DFT results

formula & symmetry & theory & longitudinal sound velocity [km s⁻¹] & speed of sound (shear) [km s⁻¹] & θ_Debye [K] & experiment \\
\hline
platinum & Fm-3m & r2SCAN meta-GGA & 3.99 & 1.53 & 209 & longitudinal speed of sound 4.08 km/s (ultrasonic), transverse speed of sound 1730 m/s (293 K), Debye temperature 240 K (low-temperature value) \\
c-silicon & - & r2SCAN+rVV10 & 9.03 & 5.42 & 654 & longitudinal speed of sound 8.4 km/s (298 K), transverse speed of sound 5.4 km/s, Debye temperature 645 K (cubic, single crystal) \\
lithium calcium osmium oxide LiCa3OsO6 & R-3c & optB88-vdW & 6.01 & 3.36 & 483 & - \\
yttrium nickel silicide YNiSi3 & Cmmm & r2SCAN+D3 & 7.38 & 4.49 & 585 & Debye temperature 466 K (orthorhombic Cmmm, single crystal, calorimetric, thermal relaxation calorimetry) \\
intermetallic CaBi2 & Cmcm & revTPSS & 2.91 & 1.61 & 170 & Debye temperature 157 K (orthorhombic ZrSi2 type, single crystal, calorimetric, low-temperature specific heat in 500 Oe) \\
dicalcium cuprate & Immm & revPBE & 6.61 & 3.71 & 507 & Debye temperature 513 K (polycrystal, calorimetric, heat capacity fit) \\
wurtzite indium nitride & - & optB88-vdW & 5.39 & 2.80 & 370 & Debye temperature 660 K (298 K) \\
joegoldsteinite (manganese thiochromite) & - & SCAN & 6.11 & 3.19 & 402 & - \\